DFT results

Ba6PS2I3 (space group #12) by r²SCAN+rVV10 → volume 38 Å³/atom
HfZr2Ni4As4 (space group #6) by DFT (r2SCAN) → volume 16 Å³/atom
HgPuO4 (space group #14) by r²SCAN+U → volume 17 Å³/atom
NdErO2(CN2) (space group #156) by DFT (r2SCAN) → volume 15 Å³/atom
K4CaNp3O12 (space group #229) by DFT (r2SCAN) → volume 16 Å³/atom
IrIn5 (space group #140) by DFT (r2SCAN) → volume 23 Å³/atom
Cs2UBr6Cl (space group #148) by r²SCAN+U → volume 40 Å³/atom
K2Ni12As7 (space group #174) by DFT (r2SCAN) → volume 14 Å³/atom; vs expt.: volume 13.72 Å³/atom (diffraction)